Simulation summary

formula, space group, system, theory, remark, result, lab value
rhombohedral B2Al5P7, No. 160, -, GGA-PBEsol, -, hole mass (harmonic mean over directions) 0.357 m_e, -
monoclinic potassium lithium cadmium oxide KLiCd3O4, No. 8, cell parameters taken from KLiZn3O4, GGA-PBEsol, -, hole mass (harmonic mean over directions) 0.718 m_e, -
cubic SrCdYTaO6, No. 216, cell parameters taken from SrMgYTaO6, GGA-PBEsol, doubtful, hole mass (harmonic mean over directions) 0.562 m_e, -
monoclinic magnesium zirconium titanium nitride Mg2ZrTiN4, No. 10, -, MS-PBEl, -, hole mass (harmonic mean over directions) 0.456 m_e, -
trirutile ZnTa2O6, -, -, BEEF-vdW, -, hole mass (harmonic mean over directions) 2.069 m_e, -
triclinic C16H22O8, No. 2, pressure: 3 GPa, GAM, -, hole mass (harmonic mean over directions) 2.138 m_e, -
monoclinic C4H12CuN2O4, No. 14, pressure: 0.5 GPa, HSE06+D3, doubtful: two programs disagree under rVV10, hole mass (harmonic mean over directions) 4.316 m_e, -
orthorhombic KCO2H, No. 63, "+2% (100) biaxial strain, out-of-plane dimension fixed", r²SCAN, -, "hole mass (harmonic mean over directions) 2.655 m_e; median energy of the optical transitions 12.85 eV; energy relative to the unstrained cell 0.838 meV/atom; mean in-plane stress, positive in tension 0.861 GPa", -
As2S2Te, R3m, -, r²SCAN+D3(BJ), -, hole mass (harmonic mean over directions) 0.412 m_e, -
HgF2, Pnma, -, GGA-PBEsol, doubtful: two programs disagree under PBEsol, hole mass (harmonic mean over directions) 4.790 m_e, -
C4H10S, P1, -, r²SCAN+D3(BJ), -, hole mass (harmonic mean over directions) 3.699 m_e, -
triclinic CH8N4O4S, No. 2, pressure: 1 GPa, r²SCAN+rVV10, doubtful, hole mass (harmonic mean over directions) 5.759 m_e, -
orthorhombic ScSbTe3, No. 36, -, TASK, doubtful, hole mass (harmonic mean over directions) 0.659 m_e, -
trigonal YSiTe3, No. 162, -, AK13, -, hole mass (harmonic mean over directions) 0.458 m_e, -
CdHg3MgSe5, C2221, -, r²SCAN, -, hole mass (harmonic mean over directions) 0.120 m_e; energy relative to the Imm2 order 0.815 meV/atom, -
monoclinic Ba2SiTeSe3, No. 11, -, GGA-PBEsol, -, hole mass (harmonic mean over directions) 0.558 m_e, -
monoclinic C2H7NS, No. 9, -, r²SCAN+rVV10+SOC, -, hole mass (harmonic mean over directions) 1.296 m_e, -
rhombohedral Sc2SeTe2, No. 160, -, r²SCAN+rVV10, -, hole mass (harmonic mean over directions) 0.305 m_e, -
WSe2, P-6m2, -, r²SCAN, -, hole mass (harmonic mean over directions) 0.939 m_e, "WSe2 (monolayer, P63/mmc): hole mass = 0.45 m_e (monolayer, temperature dependence of Shubnikov-de Haas oscillation amplitude)"
trigonal TlHgSbBr6, No. 149, -, vdW-DF3-opt2, -, hole mass (harmonic mean over directions) 8.710 m_e, -
triclinic C4H20B4I2N2O6, No. 2, pressure: 3 GPa, HSE06+D3(BJ), doubtful, hole mass (harmonic mean over directions) 7.995 m_e, -
cubic Sc2GeSe4, No. 227, -, DFT-LDA, -, hole mass (harmonic mean over directions) 0.343 m_e, -
C5FeO5, C2/c, at 1 GPa, mBEEF, doubtful, hole mass (harmonic mean over directions) 6.417 m_e, -
MgCd3Zn2Te6, P3m1, -, GGA-PBEsol, -, hole mass (harmonic mean over directions) 0.240 m_e; shear modulus (Hill average) 15.11 GPa; Young's modulus (Hill average) 40.52 GPa; elastic constant C11 62.77 GPa; elastic constant C12 32.76 GPa, -